Computed values

Ti2NbN3 (space group Immm), +2.25% biaxial strain in the (001) plane; LAK; density of states within about 0.2 eV of the Fermi level 0.417 states/eV per atom
Ti₃IrSi₄ (titanium iridium silicide) (space group Pm), -0.5% equibiaxial strain in (001); PBE; volume 14.6 Å³ per atom
FePt₂Cu intermetallic (space group P4/mmm); rSCAN (remark: not the ground state; doubtful: it includes the strain energy of another functional's geometry); formation energy -0.26 eV per atom
Sc₃InAlN₅ (scandium indium aluminum nitride) (space group R3m), +1% equibiaxial strain in (0001); PET-OMat-S+D3(BJ) (machine-learned potential); energy relative to the unstrained cell 3.054 meV/atom; mean in-plane stress, positive in tension 4.465 GPa
In₅ScN₆ (indium scandium nitride) (space group Cm); mBJ; calculated band gap 1.52 eV
Cd2SeTe (space group R3m); PBE; transverse speed of sound in a polycrystal 1.559 km/s; elastic Debye temperature 161.9 K
Hg3SeTe2 (space group P3m1); LDA (remark: doubtful); elastic constant C33 83.70 GPa; elastic constant C44 11.07 GPa
CuZnO₂ (copper zinc oxide) (space group R3m); PBE; lowest optical phonon at the zone centre (negative if imaginary) 78.16 cm⁻¹
Al₂MnNi intermetallic (space group P4/mmm), -4.5% equibiaxial strain in (100); LDA; magnetic moment 0.50 μB per atom; vs measured: unstrained Ni0.5Mn0.5Al (alloy, Pm-3m): saturation moment per atom = 0.385 μB (4 K, vibrating sample magnetometry)
CSi₅Sn₂ (space group Cmm2), pressurized to 4 GPa; LDA; volume 19.2 Å³ per atom
rock-salt PZr, pressurized to 5 GPa; PBEsol; density of states within about 0.2 eV of the Fermi level 0.432 states/eV per atom; mean Fermi velocity 8.186 10⁵ m/s
B2 NiZn; LDA; volume 11.0 Å³ per atom; vs measured: volume = 12.30 Å³/atom (diffraction)
AsCa₃Ge (space group Pm-3m); SevenNet-0 (machine-learned potential); formation energy -0.58 eV per atom
NbWTe4, sheet, +2% biaxial strain in its plane; r²SCAN; work function 5.07 eV
Ga₃AlO₆ (gallium aluminum oxide) (space group Cm); PBE+D3 (remark: doubtful: it includes the strain energy of another functional's geometry); formation energy -2.14 eV per atom
Pb4S2SeTe (space group Pm), +1.5% biaxial strain in the (100) plane; rev-vdW-DF2 (remark: doubtful); longest distance from S to its first shell of neighbours 3.240 Å
CdHg₂S₃ (cadmium mercury sulfide) (space group Cm), -2% equibiaxial strain in (100); PBEsol; longest distance from S to its first shell of neighbours 2.539 Å; strain normal to the (100) plane 1.930 %
Ru₂Co₂Cu₃Al₇ intermetallic (space group P4mm), pressurized to 3 GPa; PBE; volume 12.7 Å³ per atom
Co₃NiGe₄ (cobalt nickel germanide) (space group R3); rSCAN (remark: doubtful: it includes the strain energy of another functional's geometry); formation energy -0.08 eV per atom
cubic Br₆K₂Os, -2% [001] uniaxial strain; RPBE; magnetic moment 0.22 μB per atom
TiMoIr₄ intermetallic (space group F-43m); PET-OMat-S (machine-learned potential); lowest optical phonon at the zone centre (negative if imaginary) -106.7 cm⁻¹
KCo₂Hg₉ intermetallic (space group P6/mmm), +1% [1-100] uniaxial strain; PBE; mean transverse strain -0.411 %
Al₃GaBi₄ intermetallic (space group P-43m), +1% equibiaxial strain in (001); PBEsol; volume 32.2 Å³ per atom
Al₃As₄Ga₅P₄ (space group Cm); r²SCAN; formation energy -0.56 eV per atom
c-O₂Zr; GW (G0W0 from PBE); calculated band gap 4.77 eV; vs measured: band gap = 5.8 eV (cubic fluorite, indirect)
Sr₂HfZrO₆ (strontium hafnium zirconium oxide) (space group P4/mmm), pressurized to 6 GPa; PBEsol; change in volume -3.227 %
CrMn₂Te₃ (chromium manganese telluride) (space group C2/m); r²SCAN; magnetic moment 0.16 μB per atom
As₂In₃P (space group P3m1), +1.5% equibiaxial strain in (0001); RPBE; energy relative to the unstrained cell 4.189 meV/atom; mean in-plane stress, positive in tension 1.453 GPa
In3Ag5O4 (space group C2/m); PBEsol+D3(BJ); density of states within about 0.4 eV of the Fermi level 0.224 states/eV per atom
cubic Br₃CsPb, +2% equibiaxial strain in (111); SCAN; calculated band gap 1.85 eV
FeCoB (iron cobalt boride) (space group Fmmm), +0.8% equibiaxial strain in (100); MACE-MPA-0 (machine-learned potential); energy relative to the unstrained cell 1.614 meV/atom; mean in-plane stress, positive in tension 3.586 GPa
Fe2Pb (space group P63/mmc); AM05 (remark: doubtful: it includes the strain energy of another functional's geometry); formation energy 0.55 eV per atom